double perovskite K2NaGaF6 by HSE06 → computed band gap E_g 8.83 eV
Na5As2H in R3m, #160 by r²SCAN → computed band gap E_g 0.94 eV
magnesium tungsten oxide (MgWO4) in P-1, #2 by HSE06 → computed band gap E_g 4.47 eV [observed: MgWO4 (wolframite, P2/c): band gap = 4.06 eV (direct, optical absorption)]
Cs2LiVO4 in Cmc21, #36 by HSE06 → computed band gap E_g 5.64 eV [observed: band gap = 3.7 eV (orthorhombic Cmc21, powder, UV-vis-NIR diffuse reflectance)]
IrBeP in P213, #198 by r²SCAN → computed band gap E_g 0.00 eV
defect chalcopyrite zinc indium telluride by HSE06 → computed band gap E_g 1.73 eV [observed: band gap = 1.4 eV (indirect, photoconductivity)]
LiCuSb2S4 in Pmn21, #31 by r²SCAN+rVV10 → computed band gap E_g 1.09 eV
BaAu2S8O28 in I422, #97 by r²SCAN+rVV10 → computed band gap E_g 2.45 eV
NdRh3B2 in P6/mmm, #191 by r²SCAN+rVV10 (remark: 4f levels left out) → computed band gap E_g 0.00 eV
CaNiAs in P63/mmc by PBEsol → computed band gap E_g 0.00 eV
Sr2BeTiO5 in Imma, #74 by HSE06 → computed band gap E_g 3.08 eV
RbYSe4 in P4/nbm, #125 by r²SCAN+rVV10 → computed band gap E_g 0.76 eV
K2Be2TeS4 in Cmcm, #63 by HSE06 → computed band gap E_g 2.52 eV
NaZr2N3 in Cm by HSE06 → computed band gap E_g 1.86 eV
Ba2Au2GeSi in P-6m2, #187 by r²SCAN → computed band gap E_g 0.00 eV
perovskite potassium trifluorozincate by HSE06 → computed band gap E_g 6.41 eV
Ba8Hf7TiO24 in C2/m by HSE06 → computed band gap E_g 4.43 eV
Mg2RhP in Fm-3m by r²SCAN → computed band gap E_g 0.00 eV
(NO2)NO2Cl2F4 in P1, #1 by HSE06 → computed band gap E_g 4.28 eV
Li2BaSnSe4 in I-42m, #121 by r²SCAN+rVV10 → computed band gap E_g 2.06 eV [observed: band gap = 2.18 eV (tetragonal)]
CuTeSCl in P21/c by HSE06 → computed band gap E_g 2.03 eV
CaThAs2 in R-3m, #166 by HSE06 → computed band gap E_g 0.67 eV
Li2SrHg in Fm-3m, #225 by r²SCAN → computed band gap E_g 0.00 eV
Sr3SbI3 in Pm-3m by DD-RSH-CAM with spin-orbit coupling → computed band gap E_g 2.28 eV
LuGaF6 in P21/c, #14 by r²SCAN → computed band gap E_g 6.72 eV
hexagonal lithium zinc antimonide by HSE06 → computed band gap E_g 0.94 eV
BaPb2I6 in P-31m, #162 by HSE06 → computed band gap E_g 3.50 eV
Cs2Pd3Se4 in Fmmm, #69 by HSE06 → computed band gap E_g 1.81 eV
CaInBr3 in Cmcm by r²SCAN → computed band gap E_g 3.47 eV
TlFeSe2 in I-4m2, #119 by HSE06 → computed band gap E_g 1.24 eV [observed: TlFeSe2 (C2/m): band gap = 0.68 eV (electrical conductivity vs temperature)]
CsHoZnTe3 in Cmcm, #63 by HSE06 (remark: 4f levels left out) → computed band gap E_g 2.11 eV [observed: band gap = 2.12 eV (orthorhombic, approximate)]
LiSrHF2 in P4/mmm by r²SCAN → computed band gap E_g 3.92 eV